We ran DFT (PBEsol) on the (11-20) face of SnLiRbCl6 (space group P312) (6.5 Å film) and found that its ionization potential (IP) is 7.43 eV.
When the (010) face of HfY2MgO6 (space group P2_1/c) (5.7 Å film) is calculated with DFT (PBEsol), the ionization potential (IP) is 5.53 eV.
We ran DFT (PBEsol) on the (10-10) face of In2S3 (space group R-3c) (5.7 Å film) and found that its ionization potential (IP) is 6.47 eV.
We ran DFT (PBEsol) on the (100) face of CuKO2 (space group Cmcm) (6.7 Å film) and found that its ionization potential (IP) is 3.85 eV.
We ran HISS on the (100) face of orthorhombic perovskite AlScO3 (7.8 Å film) and found that its ionization potential (IP) is 8.11 eV.
We ran DFT (r2SCAN) on the (11-20) surface of CoOsF6 (space group R-3) (5.2 Å film) and found that its ionization potential (IP) is 6.89 eV.
We ran HISS+SOC on the (100) face of Pb2SeTe (space group I4_1/amd) (6.3 Å film) and found that its ionization potential (IP) is 4.88 eV.
In the lab, ZrSe2 (P-3m1) shows an ionisation energy of 6.12 eV (single crystal, (001) face, photoemission). We ran HSE12 on a 2D sheet of ZrSe2 (space group P6_3mc) (3 layers) (remark: doubtful) and found that its ionization potential (IP) is 6.36 eV.
When the (010) surface of In2AlAs3 (space group Imm2) (18.9 Å film) is calculated with HSE06@PBE, the ionization potential (IP) is 5.26 eV.
When a 2D sheet of MoZnF6 (space group C2/m) (1 layer) is calculated with hybrid DFT (HSE06), the ionization potential (IP) is 7.76 eV.
We ran DFT (PBEsol) on the (010) face of Sc3NO3 (space group P2_1/m) (6.3 Å film) and found that its ionization potential (IP) is 4.89 eV.
When the (100) face of HgNa2Se2 (space group I4/mmm) (10.6 Å film) is calculated with DFT (r2SCAN), the ionization potential (IP) is 4.10 eV.